Formula; Symmetry; System; Functional; Result; expt.
CsGa₂H₇; R3̄, rhombohedral; -; r2SCAN+rVV10; "field gradient Vzz at Ga 16.46 10²¹ V/m²; asymmetry η of the gradient at Ga 0.00; quadrupole resonance frequency of ⁶⁹Ga 34.04 MHz; quadrupole coupling of ⁶⁹Ga 68.07 MHz"; -
SrCd₂Sb₂; P3̄m1, trigonal; -; DFT-HSE06; calculated least direct gap 0.67 eV; -
BaBiN; Pmmn, orthorhombic; -; r2SCAN+rVV10; highest vibration at Γ, without the longitudinal shift 399 cm⁻¹; -
TbZn; Pm3̄m, cubic; -; PBEsol, at 300 K with vibrations; volume at 300 K with vibrations by PBEsol 21.98 Å³ per atom; volume 22.67 Å³/atom (diffraction)
1T-TiSeS; P3m1, trigonal; -; vdW-DF3-opt2; "density 4.40 g/cm³; energy above competing phases -3 meV/atom; states at Fermi level 0.23 per eV per atom"; -
Ta₂Si₃Te; Cmcm, orthorhombic; -; r2SCAN+rVV10; "density 8.89 g/cm³; energy above competing phases 124 meV/atom; cohesive energy 5.97 eV/atom; states at Fermi level 0.32 per eV per atom"; -
CaOs₂Si₂; I4/mmm, tetragonal; element: Ca; r2SCAN+rVV10 with spin-orbit coupling; "field gradient Vzz at Ca -3.70 10²¹ V/m²; asymmetry η of the gradient at Ca 0.00; quadrupole coupling of ⁴³Ca 3.65 MHz; frequency of ⁴³Ca's highest NQR line 0.78 MHz"; -
V₃Re₃OsSi; R3̄m, rhombohedral; -; DFT-r2SCAN; net magnetic moment 0.00 μB/atom; -
Nb2CP; P63/mmc; -; DFT-r2SCAN; phonon-limited resistivity at 300 K along the best direction in r2SCAN 16.44 μΩ cm; -
CaNb2O6; Pbcn; -; r2SCAN+rVV10; net magnetic moment 0.00 μB/atom; -
BaBi₂O₄; C2/m, monoclinic; -; DFT-HSE06; calculated band gap 3.78 eV; -
Na₂Ca₂Br₃Cl₃; R3, rhombohedral; -; DFT-r2SCAN; "density 2.72 g/cm³; energy above competing phases 15 meV/atom; cohesive energy 3.71 eV/atom"; -
Y₆B₇F₆; C2/m, monoclinic; -; r2SCAN+rVV10; "width of the clear window above the lowest plasmon 0.00 eV; width of the hyperbolic range of photon energy 1.47 eV; chroma C* 12; lightness L* 63; redness a* -12; yellowness b* -4"; -
Li₂MgPb; Fm3̄m, cubic; -; phonons alone in PBEsol, at 300 K, with spin-orbit coupling; "phonon-limited resistivity at 300 K, with spin-orbit coupling 22.30 μΩ cm; mean free path of electrons at 300 K, with spin-orbit coupling 8.9 nm"; -
AgRhS₂; P3̄m1, trigonal; -; DFT-r2SCAN; volume 17.2 Å³/atom; -
CrTiO₅; P4/n, tetragonal; -; DFT-r2SCAN; net magnetic moment 0.00 μB/atom; -
YZrH₆; Pm3̄, cubic; -; DFT-r2SCAN; formation energy -0.49 eV/atom; -
Ba₂Pd₄Sb₂Se; P3̄m1, trigonal; -; DFT-r2SCAN; formation energy -1.04 eV/atom; -
Rb₃OCl; R3̄c, rhombohedral; -; DFT-r2SCAN; formation energy -1.50 eV/atom; -
Sc₃CuC; R3̄c, rhombohedral; -; r2SCAN+rVV10; "asymmetry η of the gradient at Sc 0.04; quadrupole coupling of ⁴⁵Sc 50.06 MHz"; -
Ba₄ZnTiTa₂O₁₂; P4/mmm, tetragonal; -; DFT-r2SCAN; "density-of-states mass of the electrons 1.67 mₑ; electron mass in the lightest direction 0.43 mₑ; electrons' distance to the next band at their edge 0.82 eV; density-of-states mass of the holes 3.02 mₑ; hole mass in the lightest direction 0.57 mₑ; hole mass in the heaviest direction 15.66 mₑ"; -
Li₅Pt₄Bi₄; P4̄3m, cubic; -; r2SCAN+rVV10; net magnetic moment 0.00 μB/atom; -
Ca₂HgF₆; P3̄m1, trigonal; -; r2SCAN+rVV10; net magnetic moment 0.00 μB/atom; -
Yb₂InSn₂; Cmmm, orthorhombic; -; DFT-r2SCAN; net magnetic moment 0.00 μB/atom; -